Within DFT-r2SCAN, LaMg2P2 (space group P-3m1) (remark: metallic, and in good metals electrons carry most of the heat) is found to have a Pugh's ratio B/G of 1.50, a longitudinal elastic wave velocity (v_l) of 6.10 km s⁻¹, a transverse acoustic velocity of 3.62 km s⁻¹, an average acoustic velocity of 4.01 km s⁻¹, a θ_D of 424 K and a minimum lattice thermal conductivity κ_min of 0.94 W/(m K).

tetragonal SrAg₄Zn₂ (space group I4/mmm) was studied in DFT-r2SCAN (remark: metallic, and in good metals electrons carry most of the heat), where its Pugh's ratio B/G equals 3.68, its longitudinal elastic wave velocity (v_l) equals 3.52 km s⁻¹, its transverse acoustic velocity equals 1.57 km s⁻¹, its average acoustic velocity equals 1.77 km s⁻¹, its θ_D equals 197 K and its minimum lattice thermal conductivity κ_min equals 0.52 W/(m K).

Within DFT-r2SCAN, monoclinic Y₄Mg₃Rh₂ (space group P2/m) (remark: metallic, and in good metals electrons carry most of the heat) is found to have a Pugh's ratio B/G of 2.08, a longitudinal elastic wave velocity (v_l) of 4.22 km s⁻¹, a transverse acoustic velocity of 2.28 km s⁻¹, an average acoustic velocity of 2.55 km s⁻¹, a θ_D of 260 K and a minimum lattice thermal conductivity κ_min of 0.57 W/(m K).

Within DFT-r2SCAN, tetragonal BaMgRu₂Ge₂ (space group P4mm) (remark: metallic, and in good metals electrons carry most of the heat) is found to have a Pugh's ratio B/G of 1.74, a longitudinal elastic wave velocity (v_l) of 3.99 km s⁻¹, a transverse acoustic velocity of 2.28 km s⁻¹, an average acoustic velocity of 2.53 km s⁻¹, a θ_D of 269 K and a minimum lattice thermal conductivity κ_min of 0.61 W/(m K).

YRh2B2 (space group I4/mmm) was studied in DFT-r2SCAN (remark: metallic, and in good metals electrons carry most of the heat), where its Pugh's ratio B/G equals 1.30, its longitudinal elastic wave velocity (v_l) equals 5.83 km s⁻¹, its transverse acoustic velocity equals 3.59 km s⁻¹, its average acoustic velocity equals 3.96 km s⁻¹, its θ_D equals 493 K and its minimum lattice thermal conductivity κ_min equals 1.3 W/(m K).

Within DFT-r2SCAN, Ta2VC3 (space group C2/m) (remark: metallic, and in good metals electrons carry most of the heat) is found to have a Pugh's ratio B/G of 1.35, a longitudinal elastic wave velocity (v_l) of 7.06 km s⁻¹, a transverse acoustic velocity of 4.31 km s⁻¹, an average acoustic velocity of 4.76 km s⁻¹, a θ_D of 647 K and a minimum lattice thermal conductivity κ_min of 1.8 W/(m K).

orthorhombic CuCd(AsO₄)(OH) (space group Pnma) was studied in DFT-r2SCAN, where its Pugh's ratio B/G equals 2.53, its longitudinal elastic wave velocity (v_l) equals 5.21 km s⁻¹, its transverse acoustic velocity equals 2.65 km s⁻¹, its average acoustic velocity equals 2.97 km s⁻¹, its θ_D equals 397 K and its minimum lattice thermal conductivity κ_min equals 1.2 W/(m K).

tetragonal MgCuAs (space group P4/nmm) was studied in DFT-r2SCAN, where its Pugh's ratio B/G equals 2.23, its longitudinal elastic wave velocity (v_l) equals 5.02 km s⁻¹, its transverse acoustic velocity equals 2.66 km s⁻¹, its average acoustic velocity equals 2.97 km s⁻¹, its θ_D equals 348 K and its minimum lattice thermal conductivity κ_min equals 0.89 W/(m K).

orthorhombic CaAg₂Zn₁₀ (space group Fmmm) was studied in DFT-r2SCAN (remark: metallic, and in good metals electrons carry most of the heat), where its Pugh's ratio B/G equals 2.72, its longitudinal elastic wave velocity (v_l) equals 4.14 km s⁻¹, its transverse acoustic velocity equals 2.05 km s⁻¹, its average acoustic velocity equals 2.31 km s⁻¹, its θ_D equals 271 K and its minimum lattice thermal conductivity κ_min equals 0.72 W/(m K).

Within r²SCAN+rVV10, triclinic C₁₀H₁₀N₈Ni (space group P1̄) is found to have a Pugh's ratio B/G of 2.64, a longitudinal elastic wave velocity (v_l) of 3.37 km s⁻¹, a transverse acoustic velocity of 1.69 km s⁻¹, an average acoustic velocity of 1.90 km s⁻¹, a θ_D of 260 K and a minimum lattice thermal conductivity κ_min of 0.80 W/(m K).

orthorhombic MnRuAs₂ (space group Pmn2₁) was studied in DFT-r2SCAN (remark: metallic, and in good metals electrons carry most of the heat), where its Pugh's ratio B/G equals 1.91, its longitudinal elastic wave velocity (v_l) equals 4.99 km s⁻¹, its transverse acoustic velocity equals 2.77 km s⁻¹, its average acoustic velocity equals 3.09 km s⁻¹, its θ_D equals 367 K and its minimum lattice thermal conductivity κ_min equals 0.94 W/(m K).

Within DFT-r2SCAN, tetragonal NbMo₈ (space group I4/mmm) (remark: metallic, and in good metals electrons carry most of the heat) is found to have a Pugh's ratio B/G of 2.16, a longitudinal elastic wave velocity (v_l) of 6.49 km s⁻¹, a transverse acoustic velocity of 3.47 km s⁻¹, an average acoustic velocity of 3.88 km s⁻¹, a θ_D of 459 K and a minimum lattice thermal conductivity κ_min of 1.2 W/(m K).

C30H34 (space group P-1) was studied in r²SCAN+rVV10, where its Pugh's ratio B/G equals 2.33, its longitudinal elastic wave velocity (v_l) equals 3.56 km s⁻¹, its transverse acoustic velocity equals 1.86 km s⁻¹, its average acoustic velocity equals 2.08 km s⁻¹, its θ_D equals 304 K and its minimum lattice thermal conductivity κ_min equals 0.98 W/(m K).

tetragonal Sc₂CoIn (space group P4/mmm) was studied in DFT-r2SCAN (remark: metallic, and in good metals electrons carry most of the heat), where its Pugh's ratio B/G equals 1.61, its longitudinal elastic wave velocity (v_l) equals 5.20 km s⁻¹, its transverse acoustic velocity equals 3.03 km s⁻¹, its average acoustic velocity equals 3.36 km s⁻¹, its θ_D equals 374 K and its minimum lattice thermal conductivity κ_min equals 0.88 W/(m K).

Within r²SCAN+rVV10, orthorhombic Y₆BiP₄ (space group Cmcm) (remark: metallic, and in good metals electrons carry most of the heat) is found to have a Pugh's ratio B/G of 1.65, a longitudinal elastic wave velocity (v_l) of 5.21 km s⁻¹, a transverse acoustic velocity of 3.02 km s⁻¹, an average acoustic velocity of 3.35 km s⁻¹, a θ_D of 341 K and a minimum lattice thermal conductivity κ_min of 0.73 W/(m K).

Y3Zr3IrTe2 (space group P-62m) was studied in DFT-r2SCAN (remark: metallic, and in good metals electrons carry most of the heat), where its Pugh's ratio B/G equals 1.75, its longitudinal elastic wave velocity (v_l) equals 4.44 km s⁻¹, its transverse acoustic velocity equals 2.53 km s⁻¹, its average acoustic velocity equals 2.81 km s⁻¹, its θ_D equals 288 K and its minimum lattice thermal conductivity κ_min equals 0.63 W/(m K).

In the lab, Ta0.5V0.5 (alloy, Im-3m) shows a Debye temperature of 273 K (calorimetric, low-temperature specific heat). hexagonal TaV (space group P6₃/mmc) was studied in DFT-r2SCAN (remark: metallic, and in good metals electrons carry most of the heat), where its Pugh's ratio B/G equals 3.18, its longitudinal elastic wave velocity (v_l) equals 4.94 km s⁻¹, its transverse acoustic velocity equals 2.32 km s⁻¹, its average acoustic velocity equals 2.61 km s⁻¹, its θ_D equals 310 K and its minimum lattice thermal conductivity κ_min equals 0.85 W/(m K).

Within DFT-r2SCAN, tetragonal Ba₂AlO₃F (space group P4/nmm) is found to have a Pugh's ratio B/G of 2.09, a longitudinal elastic wave velocity (v_l) of 5.25 km s⁻¹, a transverse acoustic velocity of 2.84 km s⁻¹, an average acoustic velocity of 3.17 km s⁻¹, a θ_D of 382 K and a minimum lattice thermal conductivity κ_min of 1.0 W/(m K).

Within DFT-r2SCAN, Fe3Ge4 (space group C2/m) (remark: metallic, and in good metals electrons carry most of the heat) is found to have a Pugh's ratio B/G of 1.63, a longitudinal elastic wave velocity (v_l) of 5.18 km s⁻¹, a transverse acoustic velocity of 3.01 km s⁻¹, an average acoustic velocity of 3.34 km s⁻¹, a θ_D of 404 K and a minimum lattice thermal conductivity κ_min of 1.0 W/(m K).

Within DFT-r2SCAN, orthorhombic Ba₂Cu₂O₅ (space group Pna2₁) is found to have a Pugh's ratio B/G of 2.34, a longitudinal elastic wave velocity (v_l) of 3.65 km s⁻¹, a transverse acoustic velocity of 1.90 km s⁻¹, an average acoustic velocity of 2.13 km s⁻¹, a θ_D of 247 K and a minimum lattice thermal conductivity κ_min of 0.63 W/(m K).

Ni5Ir (space group Amm2) was studied in DFT-r2SCAN (remark: metallic, and in good metals electrons carry most of the heat), where its Pugh's ratio B/G equals 2.58, its longitudinal elastic wave velocity (v_l) equals 5.44 km s⁻¹, its transverse acoustic velocity equals 2.75 km s⁻¹, its average acoustic velocity equals 3.08 km s⁻¹, its θ_D equals 408 K and its minimum lattice thermal conductivity κ_min equals 1.2 W/(m K).

Sr8PtP2 (space group C2/m) was studied in DFT-r2SCAN (remark: metallic, and in good metals electrons carry most of the heat), where its Pugh's ratio B/G equals 1.83, its longitudinal elastic wave velocity (v_l) equals 3.44 km s⁻¹, its transverse acoustic velocity equals 1.93 km s⁻¹, its average acoustic velocity equals 2.15 km s⁻¹, its θ_D equals 187 K and its minimum lattice thermal conductivity κ_min equals 0.35 W/(m K).

Within r²SCAN+rVV10, C4H10CdN6OS2 (space group P2/c) is found to have a Pugh's ratio B/G of 2.49, a longitudinal elastic wave velocity (v_l) of 3.63 km s⁻¹, a transverse acoustic velocity of 1.85 km s⁻¹, an average acoustic velocity of 2.08 km s⁻¹, a θ_D of 277 K and a minimum lattice thermal conductivity κ_min of 0.82 W/(m K).

Within DFT-r2SCAN, La2Cu2Ag (space group Cmmm) (remark: metallic, and in good metals electrons carry most of the heat) is found to have a Pugh's ratio B/G of 3.41, a longitudinal elastic wave velocity (v_l) of 3.33 km s⁻¹, a transverse acoustic velocity of 1.53 km s⁻¹, an average acoustic velocity of 1.72 km s⁻¹, a θ_D of 180 K and a minimum lattice thermal conductivity κ_min of 0.44 W/(m K).

tetragonal YMg₂Ni₂ (space group I4/mmm) was studied in DFT-r2SCAN (remark: metallic, and in good metals electrons carry most of the heat), where its Pugh's ratio B/G equals 3.53, its longitudinal elastic wave velocity (v_l) equals 4.78 km s⁻¹, its transverse acoustic velocity equals 2.17 km s⁻¹, its average acoustic velocity equals 2.44 km s⁻¹, its θ_D equals 276 K and its minimum lattice thermal conductivity κ_min equals 0.73 W/(m K).

orthorhombic Sr₂GaSnS₅ (space group Cmc2₁) was studied in DFT-r2SCAN (remark: metallic, and in good metals electrons carry most of the heat), where its Pugh's ratio B/G equals 2.32, its longitudinal elastic wave velocity (v_l) equals 4.29 km s⁻¹, its transverse acoustic velocity equals 2.24 km s⁻¹, its average acoustic velocity equals 2.51 km s⁻¹, its θ_D equals 259 K and its minimum lattice thermal conductivity κ_min equals 0.59 W/(m K).

Within DFT-r2SCAN, Sc10As3P3 (space group P-62m) (remark: metallic, and in good metals electrons carry most of the heat) is found to have a Pugh's ratio B/G of 1.49, a longitudinal elastic wave velocity (v_l) of 6.66 km s⁻¹, a transverse acoustic velocity of 3.97 km s⁻¹, an average acoustic velocity of 4.39 km s⁻¹, a θ_D of 493 K and a minimum lattice thermal conductivity κ_min of 1.2 W/(m K).

triclinic Ni₂CoMn₃(PO₄)₆ (space group P1) was studied in r²SCAN+U, where its Pugh's ratio B/G equals 3.10, its longitudinal elastic wave velocity (v_l) equals 7.70 km s⁻¹, its transverse acoustic velocity equals 3.66 km s⁻¹, its average acoustic velocity equals 4.12 km s⁻¹, its θ_D equals 542 K and its minimum lattice thermal conductivity κ_min equals 1.6 W/(m K).

Within DFT-r2SCAN, tetragonal Nb₂₁S₈ (space group I4/m) (remark: metallic, and in good metals electrons carry most of the heat) is found to have a Pugh's ratio B/G of 2.33, a longitudinal elastic wave velocity (v_l) of 6.28 km s⁻¹, a transverse acoustic velocity of 3.28 km s⁻¹, an average acoustic velocity of 3.67 km s⁻¹, a θ_D of 429 K and a minimum lattice thermal conductivity κ_min of 1.1 W/(m K).

tetragonal La₃Y₄Ag (space group P4/mmm) was studied in DFT-r2SCAN (remark: metallic, and in good metals electrons carry most of the heat), where its Pugh's ratio B/G equals 1.43, its longitudinal elastic wave velocity (v_l) equals 3.62 km s⁻¹, its transverse acoustic velocity equals 2.18 km s⁻¹, its average acoustic velocity equals 2.41 km s⁻¹, its θ_D equals 224 K and its minimum lattice thermal conductivity κ_min equals 0.43 W/(m K).

Within DFT-r2SCAN, tetragonal Fe₁₄ZnAl (space group P4/mmm) (remark: metallic, and in good metals electrons carry most of the heat) is found to have a Pugh's ratio B/G of 2.96, a longitudinal elastic wave velocity (v_l) of 5.57 km s⁻¹, a transverse acoustic velocity of 2.69 km s⁻¹, an average acoustic velocity of 3.02 km s⁻¹, a θ_D of 394 K and a minimum lattice thermal conductivity κ_min of 1.2 W/(m K).

Within DFT-r2SCAN, orthorhombic YZr (space group Cmcm) (remark: metallic, and in good metals electrons carry most of the heat) is found to have a Pugh's ratio B/G of 1.65, a longitudinal elastic wave velocity (v_l) of 4.45 km s⁻¹, a transverse acoustic velocity of 2.58 km s⁻¹, an average acoustic velocity of 2.86 km s⁻¹, a θ_D of 281 K and a minimum lattice thermal conductivity κ_min of 0.58 W/(m K).